Task: estimate the DFT-r2SCAN result for MoO2 [Fm-3m].
Answer: largest spin moment on one atom 1.308 μB

Q: What does WC give for NaCrSe2 [R-3m]?
A: The largest spin moment on one atom is 2.862 μB.
Measurements on it find an ordered moment of 2.3 μB (for Cr, neutron diffraction).

Q: What does DFT-PBEsol give for KMnS2 [C2/c] (-0.8% uniaxial strain along [100])?
A: The largest spin moment on one atom is 1.681 μB.

Task: estimate the PBE+U result for Li2Ni2SnO6 [Cmce].
Answer: largest spin moment on one atom 1.180 μB

Task: estimate the DFT-PBE result for La7Co4Ni12 [I-42m].
Answer: largest spin moment on one atom 0.920 μB

Q: What does PBE+U give for CoB2O4F [P32]?
A: The largest spin moment on one atom is 1.950 μB.

Q: What does DFT-PBE give for CaCo4O8 [R-3m] (+1% uniaxial strain along [0001])?
A: The largest spin moment on one atom is 0.424 μB.

Task: estimate the DFT-PBE result for LaFe8Si5 [I4/mcm].
Answer: largest spin moment on one atom 1.800 μB

Task: estimate the DFT-PBE result for rhombohedral iron(III) fluoride [R-3c] (+3% biaxial strain in the (0001) plane).
Answer: largest spin moment on one atom 3.824 μB
Experiment gives unstrained FeF3 (rhombohedral, R-3c) an ordered moment of 4.45 μB (for Fe, neutron diffraction).

Q: What does DFT-PBE give for CrVO3 [R32]?
A: The largest spin moment on one atom is 2.571 μB.

Q: What does DFT-PBE give for BaNi3Tl6 [Cmcm]?
A: The largest spin moment on one atom is 0.000 μB.

Task: estimate the DFT (LDA) result for copper cobalt tin selenide [C2].
Answer: largest spin moment on one atom 1.797 μB

Task: estimate the PBEsol0 result for CdMnTe2 [Cm].
Answer: largest spin moment on one atom 4.424 μB

Q: What does PBE+U give for SrCo2B2O6 [I-42m]?
A: The largest spin moment on one atom is 2.700 μB.

Task: estimate the DFT-PBE result for NiCO3 [R-3c].
Answer: largest spin moment on one atom 1.550 μB
Measurements on it find an ordered moment of 1.9 μB (for Ni, at 4.5 K, by neutron diffraction, on a powder).

Task: estimate the DFT-PBEsol result for CaCu3Ti4O12 [Im-3].
Answer: largest spin moment on one atom 0.510 μB
Experiment gives it an ordered moment of 1 μB (perovskite-like, powder, for Cu, neutron diffraction).